Calculated properties

trigonal AlBNP (P3m1) | PBE+D3 | atomic volume: 11.4 Å³/atom
Sc2AlGaO6 (R3), +2.4% biaxial strain in the (0001) plane | hybrid DFT (HSE06) | computed minimum direct band gap: 5.985 eV
cubic CuAl5Se8 (F-43m) | SevenNet-l3i5 (machine-learned potential) | atomic volume: 21.5 Å³/atom
monoclinic Ir3Ni5Ge2Si6 (Pm) | PET-OMat-S (machine-learned potential) | frequency of the lowest Γ-point optical mode (negative values denote imaginary frequencies): 67.59 1/cm
rhombohedral Bi2FeAlO6 (R3), (0001) biaxial strain, ε = -2% | PBE+U (remark: not the ground state) | net magnetization: 0.50 μB per atom
SiO2 (P1), -1.2% biaxial strain in the (001) plane | Vashishta (force field) | atomic volume: 16.6 Å³/atom; vs lab value: unstrained SiO2 (P1): volume = 14.74 Å³/atom (diffraction)
trigonal Mo2Cr2CN3 (P3m1) | PET-OMat-S (machine-learned potential) | atomic volume: 9.3 Å³/atom
Ge2N2O (Cc), +0.5% uniaxial strain along [010] | WC | CBM effective mass: 0.33 m₀
hexagonal diamond (carbon) | rev-vdW-DF2 | atomic volume: 5.7 Å³/atom; vs lab value: volume = 5.66 Å³/atom (diffraction)
trigonal Y2InN3 (P-3m1), 15 GPa | DFT (r2SCAN) | atomic volume: 12.9 Å³/atom
In3GaSe2S2 (R3m) | PBE+D3(BJ) | reciprocal of the direction-averaged inverse hole effective mass: 0.219 m₀
Na2Ti2Sb2O (I4/mmm), +2.4% biaxial strain in the (001) plane | DFT-PBE | out-of-plane strain ε⊥ for the (001) orientation: -2.299 %
Al2B2N3P (Amm2) | HSE06@PBE (remark: doubtful: the step to a band edge, which was taken from another method's bands, may not hold here) | computed minimum direct band gap: 1.423 eV
monoclinic Mg7ZnO8 (P2/m), shear strain of +1.2% between the [100] and [010] directions | rigid-ion Morse (force field) | strain-induced change in total energy: 0.439 meV per atom | shear stress σs: 1.237 GPa
rhombohedral MgZnSe2 (R-3m) | PET-MAD-S 1.6 (machine-learned potential) | compression modulus: 71 GPa
Pb2SSe (P4/mmm), at 2 GPa | HSEsol | computed band gap: 0.55 eV; vs lab value: PbS0.5Se0.5 (alloy, Fm-3m) at ambient pressure: band gap = 0.33 eV (300 K)